With MACE-MPA-0 (machine-learned potential), we obtain for the neutral point defect V_{Pt} in tetragonal NiPtSi2 (space group #99) (32-atom simulation cell, with respect to the elemental phases) a defect formation enthalpy ΔHf of 1.79 eV.
With HSE06, we obtain for the point defect N_{O} (next to 2 Mg and 3 Zn) in orthorhombic ordered Mg0.5Zn0.5O (space group #38) (biaxial ε∥ = -0.5% on (10-10), doping level 1/16) a calculated maximum gap around the Fermi energy of 2.390 eV, a calculated HOMO-LUMO gap of 0.000 eV, a net spin magnetisation per cell of 0.998 μ_B and a maximum site-projected spin moment of 0.293 μ_B. In experiments on Mg0.5Zn0.5O (alloy, P63mc), the band gap is 4.5 eV (film).
With SevenNet-0 (machine-learned potential), we obtain for a tetragonal Li4NH(001) slab (space group #88) (12.3 Å thick layer) a surface energy γ of 0.68 J/m^2.
With PBE+D3(BJ), we obtain for the neutral point defect V_{Se} (site 1 of 5) in monoclinic Al6Se5S (space group #8) (36-atom simulation cell, with respect to the elemental phases) a defect formation enthalpy ΔHf of 3.12 eV.
Calculations on orthorhombic ordered Ge0.25Si0.75O2 (space group #47) with PBE yield an E_form of -2.34 eV atom⁻¹.
With PBEsol, we obtain for Zn substituting for Li in antifluorite Li2S (space group Fm-3m) (1 in 32) (remark: doubtful: the moment doesn't fit the electron count, so bands are partly filled on this k-mesh) a net spin magnetisation per cell of 0.706 μ_B and a maximum site-projected spin moment of 0.008 μ_B.
With LDA, we obtain for the (11-20) surface of GaAlP2 (space group P3m1) (9.6 Å film) an electron affinity of 4.21 eV.
With SevenNet-0 (machine-learned potential), we obtain for an orthorhombic WP2(100) slab (9.5 Å thick layer) a surface energy γ of 1.42 J/m^2.
With PET-OMAD-S (machine-learned potential), we obtain for trigonal In3PAs2 (space group #156) an E_form of -0.19 eV atom⁻¹.
With PBE+D3(BJ), we obtain for a neutral Se vacancy (site 4 of 7) in InGa7Se7S (space group P3m1) (48-atom cell) a mean outward NN displacement Δr around the defect of -0.367 angstrom and a max. displacement of host atoms of 0.369 angstrom.
With PBE, we obtain for an orthorhombic Ga5P2As2Sb(100) slab (space group #44) (4.0 Å thick layer) an electron affinity of 3.81 eV.
With HSE03, we obtain for a rhombohedral HgCdSSe(11-20) slab (space group #160) (4.2 Å thick layer) an electron affinity of 3.87 eV.
With LDA, we obtain for the neutral point defect H_{i} in hexagonal HfSiC2 (space group #186) (+0.8% biaxial strain in the (0001) plane of the ordered structure, 32-atom supercell) (remark: doubtful) a net spin magnetisation per cell of 0.043 μ_B and a maximum site-projected spin moment of 0.005 μ_B.
With PBE, we obtain for the neutral point defect V_{Cd} in a sheet of CdBr2 (36-atom supercell) a net spin magnetisation per cell of 2 μ_B and a maximum site-projected spin moment of 0.139 μ_B.
With vdW-DF2, we obtain for a 2D form of orthorhombic ordered W0.5Mo0.5O3 (space group #31) (N = 2 layers) an ionization energy of 8.88 eV.
With PBE+D3(BJ), we obtain for a 2D form of monoclinic ordered WSe1.5Te0.5 (space group #12) (N = 2 layers) an electron affinity of 3.98 eV.
With PET-OMat-S (machine-learned potential), we obtain for orthorhombic NiPtGeSi (space group #25) an E_form of -0.33 eV atom⁻¹.
With BLYP, we obtain for Pb4FeRuTa2O12 (space group I4/mmm) a net magnetic moment μ of 0.30 μB/atom.
Calculations on Mg2Cu3Ag (space group R-3m) with EAM (force field) yield a shear modulus (VRH average) of 28.81 GPa, a VRH-averaged elastic modulus E of 77.96 GPa, a largest normal-mode wavenumber at the simulation cell's Brillouin-zone center of 268.6 cm⁻¹, a polycrystalline Poisson's ratio ν (Hill average) of 0.353, a longitudinal sound velocity vl (polycrystalline) of 4.644 km s⁻¹ and an aggregate shear-wave velocity VS of 2.215 km s⁻¹.
Calculations on CdMnSeTe (space group R3m) with PET-OMat-S (machine-learned potential) (remark: not the ground state; without LO-TO splitting) yield a highest Γ-point phonon frequency of 172 cm⁻¹.
With r2SCAN, we obtain for the (10-10) surface of hexagonal NiSe (space group P63/mmc) (6.3 Å film) a surface energy γ of 0.46 J/m^2.
With optB88-vdW, we obtain for the point defect Ga_{Pd} in trigonal Sn2PdAu (space group #164) (on 1 of 9 sublattice sites) a N(E) within ~0.4 eV of EF of 0.408 states/eV per atom.
Calculations on a sheet of SnO (space group Pmn21) (2 layers) with optB86b-vdW (remark: doubtful: it includes the strain energy of another functional's geometry) yield a cleavage energy Ecl of 0.39 J/m^2.
Calculations on the point defect N_{O} (site 5 of 5) in monoclinic SiO2 (space group #5) (6.25% N doping) with SCAN yield a net spin magnetisation per cell of 1 μ_B and a maximum site-projected spin moment of 0.595 μ_B.
Calculations on 2H-MoTe2 (space group #194) with rVV10 yield an electron effective mass of 0.54 mₑ.
Calculations on an orthorhombic NiHfGe2(100) slab (space group #31) (5.8 Å thick layer) with PBE (remark: doubtful: it includes the strain energy of another functional's geometry) yield a surface energy γ of 1.13 J/m^2.
Calculations on a trigonal NbZrHfN3(11-20) slab (space group #156) (6.4 Å thick layer) with PBE yield a N(E) within ~0.2 eV of EF of 0.547 states/eV per atom.
Calculations on a 2D form of monoclinic Zr2S2SeTe (space group #6) (1-layer) with LDA (remark: doubtful) yield a N(E) within ~0.2 eV of EF of 0.140 states/eV per atom.
With HSE03, we obtain for the (110) surface of MgO (space group Fm-3m) (22.5 Å film) an electron affinity of 2.36 eV. Experimentally, MgO (Fm-3m) has an electron affinity of 1 eV.
Calculations on the point defect Ta_{V} in tetragonal VTiO4 (space group #113) (on 1 of 4 sublattice sites) with r2SCAN yield a N(E) within ~0.4 eV of EF of 0.202 states/eV per atom, a spin polarisation near the Fermi level of 99.63 %, a net spin magnetisation per cell of 4 μ_B and a maximum site-projected spin moment of 1.332 μ_B.
With HSEsol, we obtain for a thin (101)-oriented layer of InRbTe2 (t ≈ 8 Å, outermost Rb atoms replaced with Au) a calculated Eg (direct) of 2.031 eV.
With PBE, we obtain for a rhombohedral MgCaGe2Si2(11-20) slab (space group #160) (5.8 Å thick layer) (remark: doubtful: it includes the strain energy of another functional's geometry) a surface energy γ of 0.75 J/m^2.